DFT results

formula & space group & system & functional & remark & result & observed \\
\hline
strontium stannate (SrSnO3) & Cmcm & Bi_{Sn}, substitution level 1/6 & DFT-HSE06 & - & calculated widest band gap in the vicinity of the Fermi level 1.255 eV; calculated electronic gap between occupied and empty levels 0.454 eV; net μ_spin per cell 1 μ_B; highest spin magnetic moment among all atomic sites 0.155 μ_B & undoped SrSnO3 (Pnma): band gap 4.1 eV \\
TaNbV2O10 & P1 & Va_{O}^{0} (site 8 of 10), 28-atom simulation cell & DFT-HSE06 & - & calculated widest band gap in the vicinity of the Fermi level 2.292 eV; calculated electronic gap between occupied and empty levels 2.292 eV; net μ_spin per cell 2 μ_B; highest spin magnetic moment among all atomic sites 0.798 μ_B & - \\
LiCuGa2Se4 & I-42m & Te_{Se}, 2.78% Te doping & DFT-HSE06 & - & calculated widest band gap in the vicinity of the Fermi level 1.519 eV; calculated electronic gap between occupied and empty levels 1.519 eV & - \\
Ge2Bi2STe4 & R3m & Va_{Ge}^{0} (next to 3 Te), 36-atom simulation cell & rVV10 & - & calculated widest band gap in the vicinity of the Fermi level 0.568 eV; calculated electronic gap between occupied and empty levels 0.000 eV & - \\
Cs2InCrBr6 & Fm-3m & Va_{Br}^{0}, 30-atom simulation cell & DFT-HSE06 & not the ground state & calculated widest band gap in the vicinity of the Fermi level 1.603 eV; calculated electronic gap between occupied and empty levels 1.603 eV; net μ_spin per cell 10 μ_B; highest spin magnetic moment among all atomic sites 3.695 μ_B & - \\
aluminum monoselenide (AlSe) & P63mc & - & PBEsol+D3(BJ) & - & calculated widest band gap in the vicinity of the Fermi level 1.068 eV; calculated electronic gap between occupied and empty levels 1.068 eV & - \\
RbTlBr3 & R-3 & - & DFT-HSE06 & - & calculated widest band gap in the vicinity of the Fermi level 1.791 eV; calculated electronic gap between occupied and empty levels 1.569 eV & - \\
TiSnS4 & P2221 & Va_{Ti}^{0}, 24-atom simulation cell & EV93 & - & calculated widest band gap in the vicinity of the Fermi level 0.688 eV; calculated electronic gap between occupied and empty levels 0.688 eV & - \\
LiNbO3-type MgTiO3 & R3c & Pt substituting for Ti, 1 in 8 & MGGAC & - & calculated widest band gap in the vicinity of the Fermi level 2.830 eV; calculated electronic gap between occupied and empty levels 2.830 eV & undoped MgTiO3 (geikielite, R-3): band gap 3.7 eV \\
Zn2STe & Cm & Va_{S}^{0} (site 1 of 3), 36-atom simulation cell & B3LYP & - & calculated widest band gap in the vicinity of the Fermi level 1.373 eV; calculated electronic gap between occupied and empty levels 1.373 eV & undoped ZnS0.5Te0.5 (alloy): band gap 2.36 eV \\
Cd4ZnSeTe4 & Cm & - & DFT-PBEsol & - & calculated widest band gap in the vicinity of the Fermi level 0.385 eV; calculated electronic gap between occupied and empty levels 0.385 eV & - \\
double perovskite barium indium tantalate & - & Ca_{Ba}, 25% Ca doping & r2SCANh & - & calculated widest band gap in the vicinity of the Fermi level 5.605 eV; calculated electronic gap between occupied and empty levels 5.605 eV & - \\
CsBiSTe & R3m & Va_{Cs}^{0}, 28-atom simulation cell & DFT-HSE06 & - & calculated widest band gap in the vicinity of the Fermi level 1.852 eV; calculated electronic gap between occupied and empty levels 0.000 eV & - \\
InGa5P2As4 & Cm & - & r2SCAN+D3(BJ) & - & calculated widest band gap in the vicinity of the Fermi level 0.984 eV; calculated electronic gap between occupied and empty levels 0.984 eV & - \\
ScBi2InO6 & R3 & Cd_{Bi} (site 2 of 2), substitution level 1/8 & DFT (LDA) & - & calculated widest band gap in the vicinity of the Fermi level 2.817 eV; calculated electronic gap between occupied and empty levels 0.000 eV & - \\
Sr2Bi2O5 & Pnma & Ti_{Bi} (site 2 of 2), substitution level 1/8 & HSE03 & doubtful & calculated widest band gap in the vicinity of the Fermi level 1.417 eV & - \\